DFT results

## TaNbN (P3m1)
DFT (PBEsol) results
c13: 201.5 GPa
c33: 447.5 GPa
c44: 121.1 GPa
Poisson's ratio ν_H in the Hill approximation: 0.290
aggregate compressional wave velocity V_P: 6.099 km s⁻¹
polycrystalline shear wave velocity: 3.314 km s⁻¹

## corundum-type indium oxide (R-3c), (0001) facet, t_film = 7.4 Å
DFT (PBE) results
electron affinity χ: 5.01 eV
experimental value: In2O3 (Ia-3): electron affinity = 4.5 eV

## hafnium molybdenum nitride (HfMoN2) (P-6m2), (11-20) facet, t_film = 9.0 Å
DFT (PBE) results
D(E) averaged from about 0.2 eV below to about 0.2 eV above E_F: 0.545 states/eV per atom

## ordered GaTe0.25Se0.75 (P3m1), P substituting for Se (site 2 of 3), substituted fraction x = 1/12
PBE+D3(BJ) results
remark: doubtful
substitutional energy: 1.29 eV

## lithium lanthanum germanide (Li2La2Ge3) (Cmcm)
LAK results
average volume per atom: 22.5 Å³ per atom
experimental value: volume = 21.55 Å³/atom (200 K, diffraction)

## copper gallium aluminum selenide (Cu2GaAlSe4) (I-4), neutral Ga-on-Al antisite defect, 32-atom supercell
DFT (PBEsol) results
calculated widest gap in the density of states around E_F: 0.418 eV
calculated energy separation between the highest filled and lowest empty states: 0.418 eV
experimental value: undoped CuAl0.5Ga0.5Se2 (alloy): band gap = 2.21 eV (single crystal, 10 K, from A exciton series, wavelength-modulated reflectivity)

## ordered Sc0.75Al0.25N (Pm-3m)
DFT (r2SCAN) results
average volume per atom: 10.8 Å³ per atom

## manganese iron selenide (MnFeSe2) (P-3m1), (11-20) facet, t_film = 5.7 Å
DFT (PBE) results
workfunction: 4.70 eV

## ordered Si0.5Ge0.5 (Cm), neutral Ge vacancy (site 2 of 6), germanium-rich, 36 atoms/cell
DFT (PBE) results
remark: doubtful: it includes the strain energy of another functional's geometry
ΔE_f: 2.52 eV

## ordered Mg0.75Zn0.25S (P4/mmm), (110) facet, t_film = 5.1 Å
RPBE results
remark: doubtful: it includes the strain energy of another functional's geometry
surface energy per unit area: 0.18 J m-2

## Cd2Zn2SiGeS8 (C2/m), Al substituting for Ge, substituted fraction x = 1/4
PET-OMat-S (machine-learned potential) results
substitutional energy: -1.99 eV

## Ni-Mn-In compound Ni2MnIn (Fm-3m), (110) facet, t_film = 6.4 Å
DFT (PBE) results
D(E) averaged from about 0.2 eV below to about 0.2 eV above E_F: 0.740 states/eV per atom
DOS spin polarization near E_F: -21.10 %

## NbTaAl6 (Cmmm)
DFT (PBEsol) results
a-axis lattice constant: 5.412 Å
lattice constant b: 8.536 Å
c-axis length: 5.412 Å

## hafnium carbide (HfC) (I4/mmm), Sc substituting for Hf, biaxial ε_∥ = +0.5% on (001), 6.25% Sc
DFT (PBEsol) results
a-axis lattice constant: 3.272 Å
c-axis length: 4.611 Å
mean dopant–neighbour distance over the 6 closest atoms: 2.327 Å
atomic volume change ΔΩ/Ω_0: -0.023 %

## Li3Ag5 (P3m1)
MACE-MPA-0 (machine-learned potential) results
bulk modulus K: 45 GPa

## GaAl3P3As (Pmm2), neutral Ga vacancy, relative to the pure elements, supercell of 32 atoms
MS2 results
remark: doubtful: it includes the strain energy of another functional's geometry
ΔE_f: 4.78 eV

## palladium platinum cobalt oxide (Pd2PtCo3O6), thin (100)-oriented layer, ~13 Å thick, indexed on the ordered crystal's axes, outermost O replaced by Se
DFT (r2SCAN) results
workfunction: 5.13 eV

## RhSb2Se8 (P-1)
DFT (r2SCAN) results
remark: doubtful: it includes the strain energy of another functional's geometry
formation energy referenced to the R-3 phases of Rh3Se8 and Sb3Se8: 29.77 meV per atom

## rutile vanadium dioxide (P4_2/mnm), (001) facet, t_film = 5.6 Å
vdW-DF results
net spin moment: 0.33 μB/atom

## cadmium zinc mercury sulfide (Cd9ZnHg2S12) (Cm)
PET-OMat-S (machine-learned potential) results
bulk modulus K: 53 GPa

## Fe2Pt3Pd3 (P4mm), Cu substituting for Fe (next to 8 Pd and 4 Pt), 25% Cu
DFT (PBE) results
a-axis lattice constant: 3.896 Å
c-axis length: 7.775 Å
mean dopant–neighbour distance over the 12 closest atoms: 2.760 Å
atomic volume change ΔΩ/Ω_0: -0.350 %

## Li2Mg (Cmcm), neutral Mg vacancy, 36-atom cell
DFT (PBE) results
D(E) averaged from about 0.4 eV below to about 0.4 eV above E_F: 0.487 states/eV per atom

## Ti-Cd compound TiCd (P4/nmm)
DFT (PBEsol) results
a-axis lattice constant: 2.860 Å
c-axis length: 8.915 Å
crystallographic density D_x: 7.301 g/cc
nearest-neighbor distance averaged over all atoms: 2.835 Å
shortest interatomic distance d_min: 2.810 Å
experimental value: a = 2.904, c = 8.954 Å (B11)

## K-In-Ga compound KIn2Ga2 (I4/mmm), (100) facet, t_film = 4.6 Å
DFT (PBEsol) results
surface energy per unit area: 0.53 J m-2